formula & symmetry & case & theory & remark & result & observed \\
\hline
orthorhombic Ru$_3$Ir & Imm2 & (100) facet, 4.1 Å film & DFT-LDA & doubtful: it includes the strain energy of another functional's geometry & surface energy 4.02 J/m² & - \\
triclinic CuS$_2$C$_2$O$_6$F$_6$ & P$\bar{1}$ & sheet, 2 layers & HSE06+D3(BJ) & - & net moment 0.06 μB per atom & - \\
trigonal LaCuIn & P31m & substitutional Zn on the In site, 1 in 9 & DFT (PBEsol) & - & substitution energy 0.57 eV & - \\
Ta2O5 & Pmmn & - & hybrid DFT (HSE06) & - & calculated widest gap near the Fermi level 3.902 eV; calculated gap between filled and empty levels 3.902 eV & Ta2O5 (Amm2): band gap = 4.0 eV (powder, diffuse reflectance) \\
tetragonal Ta$_2$Ru$_3$In & P4/mmm & neutral vacancy on the In sublattice, 24-atom cell & r2SCAN+SOC & - & density of states within about 0.4 eV of the Fermi level 0.572 states/eV per atom & - \\
ScNi2Ga & Fm-3m & (110) surface, 10.5 Å film & r2SCAN+rVV10 & - & work function 3.96 eV & - \\
cubic TiRuCoGe & F$\bar{4}$3m & neutral vacancy on the Co sublattice, 32-atom cell, from the pure elements & PET-OMat-S (machine-learned potential) & - & defect formation energy 0.49 eV & - \\
tetragonal Ru$_2$Ge$_3$ & - & - & DFT (r2SCAN) & - & lattice constant a 5.737 Å; lattice constant c 9.275 Å & a = 5.709 Å (tetragonal Ru2Si3 type, x-ray diffraction) \\
TaCo4Al5 & P4/mmm & (101) surface, 5.6 Å film & DFT-LDA & doubtful: it includes the strain energy of another functional's geometry & surface energy 2.97 J/m² & - \\
Sc2Al & P63/mmc & Zn substituting for Al, 1 in 12 & DFT (r2SCAN) & - & density of states within about 0.4 eV of the Fermi level 0.988 states/eV per atom & - \\
LiGaSi$_2$O$_6$ clinopyroxene & C2/c & substitutional Sb on the Si site, 1 in 8 & hybrid DFT (HSE06) & - & calculated widest gap near the Fermi level 2.253 eV; calculated gap between filled and empty levels 1.800 eV; net spin moment of the cell 1 μB; largest spin moment on one atom 0.236 μB & - \\
orthorhombic Na$_3$BaSr$_2$AsSb$_2$ & Amm2 & - & WC & - & hole mass (harmonic mean over directions) 0.227 m_e & - \\
orthorhombic In$_2$Al$_2$NAs$_3$ & Amm2 & neutral As on the N site, 32-atom cell, from the pure elements & DFT (r2SCAN) & - & defect formation energy -0.92 eV & - \\
hexagonal Co$_2$Ni$_2$InSb & P$\bar{6}$m2 & (11$\bar{2}$0) facet, 4.2 Å film & DFT (r2SCAN) & not the ground state; doubtful & surface energy 0.99 J/m² & - \\
cubic VWMoMn & F$\bar{4}$3m & substitutional Nb on the vanadium site, 1 in 8 & DFT (PBEsol) & - & substitution energy 0.31 eV & - \\
monoclinic Co$_2$Ni$_8$Zn & C2/m & (100) facet, 18.2 Å film & DFT (PBEsol) & - & work function 4.56 eV & - \\
Mg4Au2In & R-3m & neutral Mg vacancy (10-fold site), 28-atom cell & DFT-LDA & - & density of states within about 0.4 eV of the Fermi level 0.328 states/eV per atom & - \\
monoclinic Au$_3$Ag$_2$CuIn$_2$ & Cm & (010) facet, 6.0 Å film & DFT (PBEsol) & - & mean distance to the nearest neighbour 2.666 Å; distance between the film's outermost nuclei 6.034 Å; shortest distance between two atoms 2.486 Å & - \\
SbGaSe2Te & Pm & sheet, 1 layer & rev-vdW-DF2 & doubtful & electron affinity 5.06 eV & - \\
α-As2Te3 & C2/m & Ca substituting for Te (site 2 of 3), 1 in 18 & HSE06+D3(BJ) & - & calculated widest gap near the Fermi level 0.209 eV; calculated gap between filled and empty levels 0.209 eV & undoped As2Te3 (C2/m): band gap = 1.0 eV (298 K) \\
SiSn & I-4 & Pb substituting for Si (next to 4 Si), 1 in 15 & DFT (r2SCAN) & - & calculated widest gap near the Fermi level 0.617 eV; calculated gap between filled and empty levels 0.617 eV & - \\
tetragonal Ca$_2$ZnNAs & P4/mmm & substitutional Sb on the As site, 1 in 6 & rev-vdW-DF2 & doubtful: it includes the strain energy of another functional's geometry & substitution energy 0.37 eV & - \\
orthorhombic Ni$_3$CuAl$_4$ & Pmmm & - & BLYP & - & density of states within about 0.4 eV of the Fermi level 0.327 states/eV per atom & - \\
SrCaNI & R-3m & (11-20) surface, 3.9 Å film & HISS & - & calculated band gap 2.23 eV & - \\